Calculated properties

- tetragonal VCuGa<sub>2</sub> in P4/mmm, Pd<sub>Cu</sub> center, 1 out of 8: HSE06 density of states within about 0.4 eV of the Fermi level 0.268 states/eV per atom
- tetragonal Sc<sub>5</sub>Ag<sub>4</sub>Al in P4/mmm, Sc<sub>Ag</sub><sup>0</sup> center (14-fold site), supercell of 40 atoms: r2SCAN density of states within about 0.4 eV of the Fermi level 0.883 states/eV per atom
- tetragonal La<sub>5</sub>InAl<sub>4</sub> in P4/mmm, Pb<sub>Al</sub> center (site 2 of 2), 1 out of 16: vdW-DF-cx density of states within about 0.4 eV of the Fermi level 0.620 states/eV per atom
- tetragonal Y<sub>4</sub>Ru<sub>3</sub>Rh in P4/mmm, Co<sub>Ru</sub> center (site 2 of 3), 1 out of 12: HSE06 density of states within about 0.4 eV of the Fermi level 0.464 states/eV per atom
- cubic Ta<sub>7</sub>Nb<sub>9</sub> in Pm-3m, V<sub>Ta</sub><sup>0</sup> center (site 2 of 3), supercell of 32 atoms: PBEsol density of states within about 0.4 eV of the Fermi level 1.208 states/eV per atom
- monoclinic Hf<sub>2</sub>Zr<sub>2</sub>VS<sub>10</sub> in C2/m: rVV10 density of states within about 0.4 eV of the Fermi level 0.264 states/eV per atom, spin polarisation near the Fermi level 76.41 %, largest spin moment on one atom 1.037 μB
- MnFeNi2 in P4/mmm: r2SCAN-L density of states within about 0.4 eV of the Fermi level 0.850 states/eV per atom, largest spin moment on one atom 3.291 μB
- orthorhombic Ta<sub>2</sub>W<sub>5</sub>Mo in Pbam: TM density of states within about 0.4 eV of the Fermi level 0.423 states/eV per atom
- L12 CrPt<sub>3</sub>: LDA density of states within about 0.4 eV of the Fermi level 1.065 states/eV per atom, spin polarisation near the Fermi level 58.37 %, largest spin moment on one atom 2.538 μB, magnetocrystalline anisotropy (positive for an easy axis) 0.000 meV/atom, magnetocrystalline anisotropy per volume (positive for an easy axis) 0.000 MJ/m³, orbital moment of the most magnetic element 0.144 μB [observed: ordered moment 2.88 μB (for Cr, polarized neutron diffraction)]
- In5NAs3Sb in R3m, Te substituting for Sb, 1 in 4: vdW-DF3-opt2 density of states within about 0.4 eV of the Fermi level 0.108 states/eV per atom
- orthorhombic SnGe<sub>11</sub> in C222, V<sub>Ge</sub><sup>0</sup> center (site 1 of 5), supercell of 24 atoms: r2SCAN density of states within about 0.4 eV of the Fermi level 0.185 states/eV per atom
- Cu3AsS4 in I-42m, Sb substituting for S, 1 in 16: HSE06 density of states within about 0.4 eV of the Fermi level 0.084 states/eV per atom